Simulation summary

GeBiSbS4 (I-4m2, tetragonal), at 4 gigapascals by DFT-PBEsol -> relative volume change -5.402 %
KLiO8I2 (R-3m), at 7.5 GPa by HSE06@PBE -> computed band-gap energy 3.83 eV
Al3As2Sb (I-4m2, tetragonal), biaxially strained by +1% in the (001) plane by DFT (LDA) -> atomic volume 24.5 Å^3/atom
Cu5CoSn2 (Pmm2, orthorhombic) by DFT-PBE -> ΔE_f 0.06 eV per atom
ordered Nb0.8Ta0.2N (R-3m, rhombohedral) by PET-OMat-S (machine-learned potential) (remark: without LO-TO splitting) -> highest optical phonon frequency at Γ 520 cm^-1
NaCl-type thulium phosphide by DFT (r2SCAN) -> magnetization M 0.91 μB per atom
BiAlO3 (Pmm2, orthorhombic), at 6 gigapascals by DFT-PBE -> maximum distance from O to its first-shell neighbors 2.191 Å, relative volume change -7.522 %
ordered Ge0.5Sn0.5Si2N4 (P1, triclinic) by HSE06@PBE -> computed band-gap energy 4.25 eV
Zn2Si2C3 (R3m, rhombohedral) by revTPSS (remark: doubtful: it includes the strain energy of another functional's geometry) -> ΔE_f 0.38 eV per atom
MoCo2B4 (Immm, orthorhombic) by MACE-MPA-0 (machine-learned potential) -> atomic volume 8.2 Å^3/atom; vs lab value: volume 8.34 Å³/atom (diffraction)
ordered Hg0.5Zn0.5S (P3m1, trigonal), biaxially strained by +1.6% in the (0001) plane by DFT (LDA) -> perpendicular strain ε_⊥ along the (0001) normal -1.289 %
ordered Mg0.5Zn0.5TiO3 (R3, rhombohedral), biaxially strained by -0.5% in the (0001) plane by DFT-PBE -> strain energy 0.769 meV per atom, average in-plane stress (tensile positive) -1.964 GPa
ScGeSbS4 (Cmme, orthorhombic) by PET-OMat-S (machine-learned potential) -> Voigt–Reuss–Hill shear modulus 33.94 GPa, Young's modulus (Voigt–Reuss–Hill average) 86.12 GPa, Poisson's ratio (Hill) 0.269, polycrystalline longitudinal elastic wave velocity v_l 5.229 km/s, transverse sound velocity v_t of the polycrystalline aggregate 2.940 km/s, elastic Debye temperature θ_D 346.5 K
Cu2ReMoO6 (R-3, rhombohedral) by DFT-PBE -> ΔE_f -1.20 eV per atom
MnFe2Al (I4/mmm, tetragonal), biaxially strained by -0.75% in the (100) plane by DFT (LDA) -> maximum site-projected spin moment 2.003 μ_B
HfSnTe2Se2 (C2, monoclinic), ε_[100] = +1.5%, uniaxial by DFT (r2SCAN) -> lattice parameter along the a axis 9.004 Å, unit-cell parameter b 11.05 Å, lattice constant c 6.260 Å, ρ 5.294 g/cm^3, nearest-neighbor distance averaged over all atoms 2.600 Å, shortest center-to-vertex distance in the Hf coordination polyhedron 2.509 Å
WC-type NbN (P-6m2) by rev-vdW-DF2 -> bulk elastic modulus 320 GPa; vs lab value: NbN (hexagonal epsilon-NbN, P63/mmc): bulk modulus 373.3 GPa (ceramic, 300 K, ultrasonic interferometry)
HfTiCN (P3m1, trigonal) by PET-MAD-S 1.6 (machine-learned potential) -> lowest ω_opt(Γ) (< 0 if imaginary) 191.4 cm^-1
Fe3Co2 (Fmmm, orthorhombic), biaxially strained by +2.25% in the (001) plane by EAM (force field) -> strain energy 11.58 meV per atom, average in-plane stress (tensile positive) 6.818 GPa
K2MgSnO4 (F-43m, cubic) by mBJ (remark: doubtful) -> reciprocal of the direction-averaged inverse hole effective mass 3.362 m_0
HfZr3O8 (P-4m2) by DFT-PBE -> computed band-gap energy 4.14 eV
Pb2SeSO6 (Pm) by DFT-PBE (remark: doubtful: it includes the strain energy of another functional's geometry) -> ΔE_f -1.12 eV per atom
Zn4As2Se (P-6m2) by optB88-vdW -> ΔE_f -0.20 eV per atom
CaCu5-type LaCo5 by LAK -> magnetization M 1.27 μB per atom; vs lab value: saturation moment per atom 1.18 μB (CaCu5 type)